Computed values

crystal & symmetry & system & method & remark & result & measured \\
\hline
AgSnGaF$_6$ & #149 & -3% biaxial strain parallel to (11$\bar{2}$0), zero out-of-plane strain & r2SCAN & - & energy relative to the unstrained cell 11.17 meV/atom; mean in-plane stress, positive in tension -4.090 GPa & - \\
IrAl$_2$ & #189 & - & HSE06 & - & volume 14 Å³/atom & - \\
Si$_3$C & #12 & (001) biaxial strain, ε = +0.75% & HSE06 & - & density of states within about 0.2 eV of the Fermi level 0.119 states/eV per atom; energy relative to the unstrained cell 1.104 meV/atom; mean in-plane stress, positive in tension 1.578 GPa & - \\
Y$_3$Cu$_2$Al & #123 & - & SevenNet-l3i5 (machine-learned potential) & - & energy of formation -0.3 eV/atom & - \\
ScKS$_2$ & #166 & - & MS-PBEl & - & volume 24 Å³/atom & volume 22.76 Å³/atom (292 K, diffraction) \\
Na2LiMoF6 & Fm-3m & - & LDA & - & largest spin moment on one atom 2.501 μB & - \\
Ba$_2$MgSi & #38 & - & r2SCAN & - & energy of formation -0.3 eV/atom & - \\
Ga3AlSbAs3 & Amm2 & - & mBEEF & - & energy of mixing from Ga3AlSb4 and Ga3AlAs4 in the Amm2 structure 45.62 meV/atom & - \\
Li2HfZn3 & P4/mmm & - & PBEsol & - & bulk modulus 54 GPa & - \\
Mo$_3$Au$_2$ & #139 & using the Ta$_3$Au$_2$ cell parameters & PBEsol & - & computed band gap 0.0 eV & - \\
Ba$_2$Ag$_2$S$_2$Se & #12 & (001) biaxial strain, ε = +3% & SevenNet-l3i5 (machine-learned potential) & - & lowest optical phonon at the zone centre (negative if imaginary) 43.29 cm⁻¹ & - \\
Mg$_6$SiAl & #123 & - & PET-MAD-S 1.6 (machine-learned potential) & - & volume 20 Å³/atom & - \\
CaF2 & Fm-3m & +1.12% shear strain between [001] and [110] & HSE06 & - & computed band gap 9.4 eV & unstrained CaF2 (fluorite, Fm-3m): band gap 12.2 eV (low temperature) \\
CdHfN2 & P3m1 & - & HISS & without LO-TO splitting & top optical phonon 701 cm-1 & - \\
L10 NiFe & - & (110) biaxial strain, ε = +1.5% & HSE06 & doubtful: it relaxed to a cell whose proportions differ from the given one's by over 8% & net moment 2.1 μB/atom & unstrained Fe0.5Ni0.5 (alloy, Fm-3m): saturation moment per atom 1.56 μB (single crystal, 300 K, disordered, volume magnetization) \\
Mg$_2$Y$_3$Al & #164 & using the Mg$_2$Y$_3$In cell parameters & r2SCAN & - & phonon-limited resistivity at 300 K 40 μΩ cm & - \\